In2GaAs2Sb (space group I-4m2), (100) surface, 10.7 Å film by PBEsol => surface energy per unit area 0.50 J/m2
Ag4InSc5 (space group No. 123), neutral missing Sc atom (site 3 of 3), relative to the pure elements, supercell of 40 atoms by PET-OMat-S (machine-learned potential) => formation energy E_f 1.42 eV
CsS3V (space group No. 2), Ba at the Cs position, 25% Ba substitution by HSE12s (remark: doubtful: the run may have ended in a false, metastable or unconverged electronic or spin state) => net spin magnetisation per cell 1 Bohr magnetons, largest local spin magnetic moment μ_spin 1.722 Bohr magnetons
S3Sb4SeTe2 (space group No. 160), I at the S position (site 2 of 3), 16.7% I substitution by rVV10 => computed energy of the lowest unoccupied state relative to the highest occupied state 0.000 eV
Mg6Sc7Zr (space group No. 38) by PET-MAD-S 1.6 (machine-learned potential) => θD from elastic constants 360.9 K
W3GeSi5 (space group Fmm2), Bi substituting for Si (next to 1 Ge, 4 Si and 5 W), 1 in 15 by PBEsol => substitutional energy 4.21 eV
NbTa2W5 (space group No. 115), Ti at the Nb position, sublattice concentration 1/4 by PBEsol => substitutional energy 0.04 eV
Pb4SnSe4Te (space group R-3m), (11-20) surface, 8.7 Å film by PBEsol => IP 4.62 eV
MgPd5Zn2(100) slab (space group No. 139), slab thickness = 4.1 Å by PBEsol => work function 4.56 eV
zinc-blende CdS (space group F-43m) by AFQMC => atomic volume 24.9 Å^3/atom; vs measured: volume = 24.81 Å³/atom (diffraction)
AuCuHfIn, thin film exposing the (110) face, approximately 9 Å thick by HSE06 => computed E_gap 0.00 eV
tin(II) selenide (SnSe) (space group No. 139), S at the Se position, sublattice concentration 1/18 by r2SCAN => substitutional energy -0.02 eV
MnNi3(0001) slab (space group No. 194), slab thickness = 4.0 Å by HSE06 => computed E_gap 0.00 eV; vs measured: bulk MnNi3 (ordered fcc, Pm-3m): band gap = 0 eV (metallic, no gap)
PtTe5(100) slab (space group No. 10), slab thickness = 10.2 Å by LDA (remark: doubtful: it includes the strain energy of another functional's geometry) => surface energy per unit area 0.42 J/m2
MoPtS6Sn (space group No. 149), two-dimensional crystal, number of layers: 2 by HLE17 => electron affinity 6.94 eV
Ag4AuSn (space group No. 6) by PBEsol (remark: doubtful: the k-mesh, or the interpolation on it, may be too coarse) => unit-cell parameter a 3.096 Å, lattice parameter b 4.710 Å, unit-cell edge length c 7.481 Å
In2Ge2O7 (space group I41/amd), Mo substituting for In, 1 in 8 by r2SCAN => computed widest DOS gap near the Fermi level EF 1.225 eV, computed energy of the lowest unoccupied state relative to the highest occupied state 0.228 eV; vs measured: undoped In2Ge2O7 (C2/m): band gap = 4.43 eV
Br4Cs2I2Sn (space group No. 139) by HSE12 => computed E_gap 2.26 eV; vs measured: Br4Cs2I2Sn (alloy, Fm-3m): optical gap = 1.63 eV (film, UV-vis-NIR absorption edge)
rhodium tribromide (RhBr3) (space group No. 12), two-dimensional crystal, number of layers: 4 by LDA => computed E_gap 1.13 eV
TiV3 (space group Cmcm), (001) surface, 4.2 Å film by HSEsol => work function 3.79 eV
Pt4Sr3Zn4 (space group No. 71), neutral Zn on the Pt site (3-fold site), relative to the pure elements, supercell of 33 atoms by HSE06 (remark: doubtful: it includes the strain energy of another functional's geometry) => formation energy E_f 1.12 eV
Pd3Se4 (space group No. 2), I at the Se position (5-fold site), sublattice concentration 1/20 by vdW-DF2 => density of states within about 0.4 eV of the Fermi energy 0.504 states/eV per atom
Sr2ZnTeO6 (space group C2/m), N substituting for O (5-fold site), 1 in 24 by PBEsol => net spin magnetisation per cell 1 Bohr magnetons, largest local spin magnetic moment μ_spin 0.604 Bohr magnetons
Ca2I6Mn, Br at the I position in a sheet, sublattice concentration 1/24 by r2SCAN => substitutional energy -0.58 eV